ordered Mg₀.₂₅Zn₀.₇₅Te [Pm]; r2SCAN; a: 7.203 Å; b-axis lattice constant: 4.367 Å; c lattice constant: 7.598 Å; crystallographic density D_x: 5.078 g/cm3; mean nearest-neighbour distance: 2.664 Å; angle between the a and c axes of the conventional cell: 90.03 deg
ilmenite-type TiMgO₃; r2SCAN; a: 5.055 Å; c lattice constant: 13.87 Å; crystallographic density D_x: 3.903 g/cm3; mean nearest-neighbour distance: 1.906 Å; shortest Mg–X distance (X in the first shell): 2.044 Å; longest Mg–X distance (X = first-shell neighbor): 2.148 Å [lab value: a = 5.054, c = 13.898 Å (ilmenite, ceramic, hexagonal setting, X-ray diffraction), density = 3.85 g/cm³]
Al₃In₂PAs₄ [I4̄m2], pressure: 6 GPa; r2SCAN; a: 4.006 Å; c lattice constant: 28.30 Å; crystallographic density D_x: 4.688 g/cm3; mean nearest-neighbour distance: 2.421 Å; shortest In–X distance (X in the first shell): 2.552 Å; longest In–X distance (X = first-shell neighbor): 2.554 Å
ReBa₂H₇ [Cm]; PBEsol; a: 7.958 Å; b-axis lattice constant: 8.645 Å; c lattice constant: 5.670 Å; crystallographic density D_x: 5.585 g/cm3; mean nearest-neighbour distance: 1.890 Å; angle between the a and c axes of the conventional cell: 134.5 deg
YScIn2N4 [I-4m2], +1.5% biaxial strain in the (001) plane; r2SCAN; a: 4.804 Å; c lattice constant: 9.131 Å; crystallographic density D_x: 6.613 g/cm3; mean nearest-neighbour distance: 2.255 Å; shortest N–X distance (X in the first shell): 2.221 Å; longest N–X distance (X = first-shell neighbor): 2.403 Å
AlB₄N₅ [I4̄], pressure: 2 GPa; r2SCAN; a: 5.933 Å; c lattice constant: 3.786 Å; crystallographic density D_x: 3.495 g/cm3; mean nearest-neighbour distance: 1.594 Å; shortest N–X distance (X in the first shell): 1.564 Å; longest N–X distance (X = first-shell neighbor): 1.617 Å
TlLi₂I₃ [P4̄m2], pressure: 4 GPa; r2SCAN; a: 4.132 Å; c lattice constant: 10.38 Å; crystallographic density D_x: 5.612 g/cm3; mean nearest-neighbour distance: 2.769 Å; shortest I–X distance (X in the first shell): 2.607 Å; longest I–X distance (X = first-shell neighbor): 2.635 Å
K2NiF4-type ZrBa₂O₄, ε_biax = -3% in the (001) plane; r2SCAN; a: 4.070 Å; c lattice constant: 13.78 Å; crystallographic density D_x: 6.255 g/cm3; mean nearest-neighbour distance: 2.254 Å; shortest Zr–X distance (X in the first shell): 2.035 Å; longest Zr–X distance (X = first-shell neighbor): 2.154 Å [lab value: unstrained ZrBa2O4 (I4/mmm): a = 4.205, c = 13.587 Å (diffraction)]
Al₂GaInN₄ [I4̄], ε_biax = -1.5% in the (001) plane; r2SCAN; a: 4.501 Å; c lattice constant: 9.192 Å; crystallographic density D_x: 5.254 g/cm3; mean nearest-neighbour distance: 1.925 Å; shortest N–X distance (X in the first shell): 1.883 Å; longest N–X distance (X = first-shell neighbor): 2.126 Å
GaTi₂C [R3m]; r2SCAN; a: 3.059 Å; c lattice constant: 20.20 Å; crystallographic density D_x: 5.402 g/cm3; mean nearest-neighbour distance: 2.284 Å
Mo₃Nb₅ [P4/mmm], pressure: 3 GPa; r2SCAN; a: 3.218 Å; c lattice constant: 12.95 Å; crystallographic density D_x: 9.321 g/cm3; mean nearest-neighbour distance: 2.761 Å; shortest Mo–X distance (X in the first shell): 2.751 Å; longest Mo–X distance (X = first-shell neighbor): 2.790 Å
Zn₂CaBaGe₂ [P3̄m1]; r2SCAN; a: 4.347 Å; c lattice constant: 8.936 Å; crystallographic density D_x: 5.148 g/cm3; mean nearest-neighbour distance: 2.786 Å
GaIn₃Cu₄O₈ [P3̄m1]; r2SCAN; a: 3.221 Å; c lattice constant: 23.11 Å; crystallographic density D_x: 6.368 g/cm3; mean nearest-neighbour distance: 1.910 Å
ScZn3AlO6 [R3m]; r2SCAN; a: 3.216 Å; c lattice constant: 41.13 Å; crystallographic density D_x: 4.922 g/cm3; mean nearest-neighbour distance: 1.943 Å
AuKSe₂ [P4/mbm]; r2SCAN; a: 7.777 Å; c lattice constant: 3.694 Å; crystallographic density D_x: 5.857 g/cm3; mean nearest-neighbour distance: 2.740 Å; Se–neighbour distance averaged over the 2 closest atoms: 2.492 Å [lab value: a = 7.699, c = 3.665 Å (diffraction)]
As₂OSeS [P1]; HSE06 (remark: doubtful: the cells may differ in a second way, such as a distortion that only some of them made, so their differences needn't come from the stated change); a: 4.632 Å; b-axis lattice constant: 5.629 Å; c lattice constant: 9.650 Å; crystallographic density D_x: 3.818 g/cm3
Zn₂MgO₃ [P3m1], pressure: 20 GPa; r2SCAN; a: 3.114 Å; c lattice constant: 7.578 Å; crystallographic density D_x: 5.300 g/cm3; mean nearest-neighbour distance: 1.899 Å; shortest O–X distance (X in the first shell): 1.888 Å; longest O–X distance (X = first-shell neighbor): 1.910 Å
InScLuF₇ [Amm2]; r2SCAN; a: 4.177 Å; b-axis lattice constant: 6.716 Å; c lattice constant: 10.92 Å; crystallographic density D_x: 5.070 g/cm3; mean nearest-neighbour distance: 2.171 Å
SnSeTe [P3̄m1], ε_biax = +3% in the (0001) plane; rVV10; a: 4.374 Å; c lattice constant: 10.76 Å; crystallographic density D_x: 6.060 g/cm3; mean nearest-neighbour distance: 3.020 Å; shortest Se–X distance (X in the first shell): 2.964 Å; longest Se–X distance (X = first-shell neighbor): 3.266 Å
PtPd₂ZrSc₂ [Immm]; r2SCAN; a: 3.406 Å; b-axis lattice constant: 4.395 Å; c lattice constant: 15.02 Å; crystallographic density D_x: 8.703 g/cm3; mean nearest-neighbour distance: 2.743 Å; Pt–neighbour distance averaged over the 9 closest atoms: 2.945 Å
TlBiSe2 [R3m]; HSE06; a: 4.227 Å; c lattice constant: 23.68 Å; crystallographic density D_x: 7.770 g/cm3; mean nearest-neighbour distance: 3.005 Å
PbB₂HfO₆ [R3̄]; HSE06; a: 5.052 Å; c lattice constant: 16.83 Å; crystallographic density D_x: 6.739 g/cm3; mean nearest-neighbour distance: 1.567 Å
Zn₅MgS₄Se₂ [P3m1], ε_biax = +1% in the (0001) plane; r2SCAN; a: 3.937 Å; c lattice constant: 19.13 Å; crystallographic density D_x: 4.123 g/cm3; mean nearest-neighbour distance: 2.376 Å; shortest Se–X distance (X in the first shell): 2.432 Å; longest Se–X distance (X = first-shell neighbor): 2.491 Å
AlGaB₃N₅ [R3m], ε_biax = -0.75% in the (0001) plane; r2SCAN; a: 2.786 Å; c lattice constant: 34.59 Å; crystallographic density D_x: 4.268 g/cm3; mean nearest-neighbour distance: 1.619 Å; shortest Al–X distance (X in the first shell): 1.778 Å; longest Al–X distance (X = first-shell neighbor): 1.876 Å